Compound  Symmetry  Case  Theory  Volume [Å³/atom]  experimental value
TiRhNiAl  F-43m  -  MACE-MPA-0 (machine-learned potential)  13.7  -
NNbV  P4/nmm  -  PBEsol  11.4  -
SnSi3  Imm2  -  GFN1-xTB (tight binding)  24.1  -
AtBr3Cl3Fr3I2  Cm  -  PBEsol  37.9  -
Sn2HfGeN4  Cm  +3% uniaxial strain along [010]  PET-MAD-S 1.6+D3(BJ) (machine-learned potential)  15.4  -
Cd2In6O12Sr2Te  Fmm2  -  TM  21.7  -
BiO8Sb3  C2  +2% (001) biaxial strain  PET-OMAD-S (machine-learned potential)  13.2  -
NaO2Y  P6_3/mmc  -  HSE06  14.0  NaO2Y (C2/c): volume = 13.62 Å³/atom (diffraction)
SSe5Zn6  P3m1  -  PET-OMat-S (machine-learned potential)  23.1  -
BaIn2Se2Te2  C2  -  BEEF-vdW  36.7  -
face-centered cubic Pb  -  -  BEEF-vdW  33.3  volume = 30.32 Å³/atom (diffraction)
I5K2Rb3  Immm  -  r2SCAN  46.7  -
Au3Bi2CsRb2  R-3m  -  MS0  36.1  -
AuCa2  Cmce  uniaxial strain ε = -1% along [100]  rMS-RPBEl  36.1  -
Ge2MoNb  P3m1  -  LDA  15.9  -
Pt2SiGe3  P3m1  -  r2SCAN+rVV10  21.2  -